DFT results

Q: What does r²SCAN give for Cu2ZnTiTe4 (Pmn21)?
A: The ε∞ is 13.03, the lowest optical phonon frequency ω_opt(Γ) is 37 1/cm and the highest Γ-point phonon frequency including LO–TO splitting is 290 1/cm.

Q: What does DD-r²SCANH with spin-orbit coupling give for CsTaB2O6 (Pmn21)?
A: The difference between the lowest direct and fundamental band gaps (E_dir − Eg) in DD-r2SCANH is 0.32 eV.

Q: What does r²SCAN give for CoScO3 (R3c)?
A: The calculated Eg^dir is 1.36 eV.

Task: estimate the Boltzmann equation in PET-MAD, on a structure that the potential relaxed and DFT didn't result for CsK2AuO2 (Pnnm) (temperature: 300).
Answer: coherence fraction κC/κL at 300 K (MLIP, BTE) 24 %, four-phonon scattering fraction for heat-carrying phonons at 300 K (BTE, MLIP) 14 % and MFP below which phonons contribute 50% of κ_lat at 300 K (ML potential, BTE) 3.6 nm

Q: What does r²SCAN give for YPdGe2 (Immm)?
A: The net magnetic moment μ is 0.00 μ_B/atom.

Task: estimate the r²SCAN+rVV10 result for NaCaSb (Pnma).
Answer: volume 28.7 Å³/atom

Task: estimate the r²SCAN+rVV10 result for ThGa2 (I41/amd).
Answer: volume 21.9 Å³/atom
In experiments on ThGa2 (I41/amd), the volume is 22.10 Å³/atom (diffraction).

Task: estimate the GGA-PBEsol result for CaPd2Al2 (I4/mmm).
Answer: calculated bandgap energy 0.00 eV

Task: estimate the r²SCAN, of the electrons alone, at long wavelengths result for K2GeAs2 (Ibam).
Answer: birefringence 0.660 and refractive index 2.475

Task: estimate the r²SCAN result for LiNdTi2O6 (Pmc21) (remark: without LO-TO splitting).
Answer: highest phonon wavenumber at q = 0 (without LO–TO splitting) 816 1/cm

Task: estimate the r²SCAN result for LuRhH6 (F-43m).
Answer: net magnetic moment μ 0.00 μ_B/atom

Task: estimate the r²SCAN+rVV10 result for Cs2Na2TiSe4 (P42/mcm).
Answer: volume 34.3 Å³/atom

Task: estimate the r²SCAN+rVV10 result for Ca3SnS4 (R3m).
Answer: volume 23.3 Å³/atom

Task: estimate the r²SCAN result for BaBi3 (Pm-3m).
Answer: volume 34.1 Å³/atom

Task: estimate the r²SCAN result for LaIr3B2 (P6/mmm).
Answer: volume 13.9 Å³/atom
Measurements on LaIr3B2 (P6/mmm) find a volume of 13.82 Å³/atom (diffraction).

Q: What does r²SCAN give for Cs8Hf4AsF21 (P321)?
A: The volume is 21.8 Å³/atom.

Task: estimate the r²SCAN result for LuPt (Pm-3m).
Answer: net magnetic moment μ 0.00 μ_B/atom

Q: What does r²SCAN give for SrLaTc4Si4 (P4/mmm)?
A: The volume is 18.6 Å³/atom.

Q: What does r²SCAN+rVV10 give for CaCl2 (Fm-3m)?
A: The volume is 24.6 Å³/atom.
Measurements on CaCl2 (Pnnm) find a volume of 28.09 Å³/atom (diffraction).

Q: What does r²SCAN+rVV10 give for NaCl-type LuTe?
A: The E_f is -1.26 eV atom⁻¹.

Task: estimate the r²SCAN result for Au2In3 (P-3m1).
Answer: calculated bandgap energy 0.00 eV

Q: What does r²SCAN give for Nb2FeC (P63/mmc)?
A: The ρ is 7.55 g/cm³, the energy above the convex hull of competing phases is 250 meV/atom, the atomisation energy per atom is 6.48 eV atom⁻¹ and the total DOS at the Fermi energy is 0.55 per eV per atom.

Q: What does r²SCAN give for K2VO2(BO3) (Pm)?
A: The E_f is -2.39 eV atom⁻¹.

Q: What does r²SCAN+rVV10 give for ScTeCl (Pmmn)?
A: The minimum optical vibrational frequency is 57 1/cm and the highest Γ-point phonon frequency including LO–TO splitting is 312 1/cm.

Task: estimate the GGA-PBEsol result for Lu(H2PO2)3 (R-3).
Answer: calculated bandgap energy 5.45 eV

Task: estimate the r²SCAN+rVV10 result for Ba2H3I (P-3m1).
Answer: static k value 10.1

Q: What does r²SCAN give for CsNbO2F2 (Amm2)?
A: The E_f is -3.11 eV atom⁻¹.

Q: What does r²SCAN give for Sr2GaGe (Amm2)?
A: The ρ is 4.42 g/cm³, the energy above the convex hull of competing phases is 16 meV/atom and the total DOS at the Fermi energy is 0.34 per eV per atom.

Task: estimate the r²SCAN result for Ga6S7 (P3m1).
Answer: ρ 3.74 g/cm³ and atomisation energy per atom 3.66 eV atom⁻¹

Q: What does r²SCAN+rVV10 give for Na2TeCl6 (P-31m)?
A: The E_f is -1.36 eV atom⁻¹.

Task: estimate the linear response in PBEsol result for AcAlSi (P-6m2).
Answer: λ 0.16

Q: What does anisotropic Eliashberg theory in PBEsol give for ScGeH (Cmcm)?
A: The anisotropic Eliashberg Tc is 0.4 K.